Simulation summary

When Zn2SiO4-II (uniaxially strained by -1% along [001]) is calculated with PBEsol, the static dielectric constant ε0 is 9.4. When unstrained Zn2SiO4 (R-3) is measured, the static permittivity is 6.6 (polycrystal, millimetre-wave dielectric measurement).